crystal & symmetry & case & experiment & method & remark & result \\
\hline
CsAcMo2O8 & I4/m & - & - & r2SCAN meta-GGA & - & net magnetic moment μ 0.00 μB per atom \\
CaPb(OH)4 & No. 10 & (001) surface plane & - & r2SCAN+rVV10 & - & surface formation energy 0.33 J/m^2 \\
NaSbAsF7 & No. 1 & - & - & r2SCAN meta-GGA & - & volume per atom 16.0 Å³ per atom \\
InAs on In2AsSb at +1.5% strain, cation first & - & - & - & GGA-PBEsol & - & barrier layer strain (absolute value) 5.10 % \\
scheelite-type SrZnF4 & - & - & - & r2SCAN meta-GGA & - & heat of formation -3.40 eV per atom \\
La3Ge & Pm-3m & (110) surface & - & GGA-PBE & - & workfunction 2.48 eV \\
Rh6IrPt4 & No. 12 & - & - & r2SCAN meta-GGA & - & volume per atom 14.3 Å³ per atom \\
Li3OCl & No. 129 & - & - & optB86b-vdW & - & heat of formation -1.84 eV per atom \\
cubic ZnTe & - & - & formation enthalpy = -119 kJ/mol (at 298 K) & r2SCAN+D4 & - & heat of formation -0.55 eV per atom \\
LaPaO4 & No. 141 & - & - & r2SCAN meta-GGA & - & volume per atom 14.0 Å³ per atom \\
Ge: germanium with 1 F and 1 Ge added, in charge state +1, structure c085a9 & - & - & - & PBEsol & - & ΔE vs. initial structure 0.37 eV \\
Gd3Lu2Pt2Pb & I-42m & - & - & r2SCAN meta-GGA & the magnetic order is undecided & net magnetic moment μ 2.88 μB per atom \\